First-principles data

Task: estimate the the learned potential PET-MAD (on structures that it relaxed and DFT didn't) result for LiGaS2 in I-42d (ion: Li, by: vacancy).
Answer: Li vacancy migration barrier from a machine-learned potential 0.44 eV and 3D percolation barrier for lithium vacancy hopping, computed with a machine-learning force field (MLFF) 0.44 eV

Q: What does DD-r2SCANH with spin-orbit coupling give for Cs2SiH2Br4 in I4/mmm, No. 139?
A: The calculated E_gap is 6.38 eV.

Task: estimate the r2SCAN result for Mn2OsPt3Zn2 in P4/mmm, No. 123.
Answer: atomic volume 14.1 Å^3/atom

Task: estimate the r2SCAN result for LiNbIrIn in F-43m, No. 216.
Answer: heat of formation -0.52 eV atom⁻¹

Q: What does PBE give for Li13Sn2 in P-3m1, No. 164?
A: The net magnetization is 0.00 μ_B/atom.

Task: estimate the r2SCAN result for LiZn2AlTe4 in I-42m, No. 121.
Answer: volumetric mass density 4.80 g/cm^3, energy relative to the most stable decomposition products 8 meV/atom and cohesive energy E_c 2.85 eV atom⁻¹

Task: estimate the r2SCAN result for SrAgGe in Imm2, No. 44.
Answer: heat of formation -0.50 eV atom⁻¹

Task: estimate the HSE06 result for SrClF in R-3m.
Answer: calculated E_gap 6.79 eV

Task: estimate the r2SCAN result for Pb2BiSbO6 in R3, No. 146.
Answer: electronic contribution to the dielectric constant from r2SCAN 6.03

Task: estimate the r2SCAN+rVV10 result for Fr2CdSnPo4 in C2, No. 5.
Answer: heat of formation -0.61 eV atom⁻¹

Task: estimate the r2SCAN result for VCuAl in Imma, No. 74.
Answer: volumetric mass density 5.96 g/cm^3, cohesive energy E_c 4.20 eV atom⁻¹ and D(E_F) 0.64 per eV per atom

Q: What does HSE06 give for LiMg4GaO6 in Fmmm, No. 69?
A: The net magnetization is 0.00 μ_B/atom.

Q: What does r2SCAN give for Mn3Mo3O8 in R3m?
A: The largest atom-resolved magnetic moment is 4.05 Bohr magnetons, the spontaneous magnetization is 0.00 T and the energy of the lowest non-ferromagnetic order relative to the ferromagnetic state is -79 meV per magnetic atom.

Q: What does r2SCAN give for MgAu2Ga2Sn in P42/nnm?
A: The volumetric mass density is 9.03 g/cm^3, the energy relative to the most stable decomposition products is 60 meV/atom, the cohesive energy E_c is 3.20 eV atom⁻¹ and the D(E_F) is 0.32 per eV per atom.

Q: What does HSE06 give for KMg(CO3)F in P-6c2, No. 188?
A: The net magnetization is 0.00 μ_B/atom.

Task: estimate the r2SCAN+D3 result for CaGd2Te2S2 in R-3m, No. 166.
Answer: heat of formation -2.10 eV atom⁻¹

Task: estimate the PBE result for RbMo3S3 in P63/m, No. 176.
Answer: atomic volume 23.4 Å^3/atom

Q: What does HSE06 give for LaCuOTe in P4/nmm, No. 129?
A: The calculated E_gap is 2.21 eV.
In experiments on it, the band gap is 2.4 eV (indirect).

Q: What does r2SCAN give for Mn4FeRh in Cmmm?
A: The volumetric mass density is 7.72 g/cm^3, the energy relative to the most stable decomposition products is 71 meV/atom, the cohesive energy E_c is 3.99 eV atom⁻¹ and the D(E_F) is 0.60 per eV per atom.

Q: What does PBE against the same mixture give for WNiP in P-62m, No. 189 (compare: mixture)?
A: The formation energy from competing phases (GGA-PBE) is 33 meV/atom.

Task: estimate the r2SCAN+rVV10 result for Cs4SrBi2 in P42/mcm, No. 132.
Answer: atomic volume 49.0 Å^3/atom

Task: estimate the r2SCAN result for KLaNb2O7 in Amm2.
Answer: heat of formation -3.08 eV atom⁻¹

Task: estimate the HSE06 result for AgYTe2 in P3m1, No. 156.
Answer: net magnetization 0.00 μ_B/atom

Task: estimate the HSE06 result for IrSbP in Pc, No. 7.
Answer: calculated minimum direct band gap 1.54 eV

Q: What does r2SCAN give for NaZn2InTe4 in I-42m?
A: The atomic volume is 33.0 Å^3/atom.

Q: What does r2SCAN+U give for Zn3FeScO6 in R3m?
A: The largest atom-resolved magnetic moment is 3.77 Bohr magnetons, the spontaneous magnetization is 0.00 T and the energy of the lowest non-ferromagnetic order relative to the ferromagnetic state is -225 meV per magnetic atom.

Q: What does r2SCAN give for Sc3Ir10Zn7 in C2/m, No. 12?
A: The heat of formation is -0.49 eV atom⁻¹.

Q: What does HSE06 give for LiTaIrIn in F-43m, No. 216?
A: The calculated minimum direct band gap is 1.97 eV.

Task: estimate the r2SCAN result for Y6Ni2Sn in Immm.
Answer: atomic volume 25.8 Å^3/atom

Q: What does r2SCAN give for ReMn3C in P4/mmm, No. 123?
A: The largest atom-resolved magnetic moment is 4.08 Bohr magnetons, the spontaneous magnetization is 0.39 T, the unsigned degree of spin polarisation at E_F is 76 % and the energy of the lowest non-ferromagnetic order relative to the ferromagnetic state is -261 meV per magnetic atom.

Task: estimate the r2SCAN result for CuNiCl3 in R-3c, No. 167.
Answer: volumetric mass density 4.13 g/cm^3, energy relative to the most stable decomposition products 73 meV/atom and cohesive energy E_c 3.30 eV atom⁻¹

Task: estimate the PBE result for Cu3Au-type VPt3.
Answer: atomic volume 15.1 Å^3/atom
When VPt3 (Pm-3m) is measured, the volume is 14.59 Å³/atom (diffraction).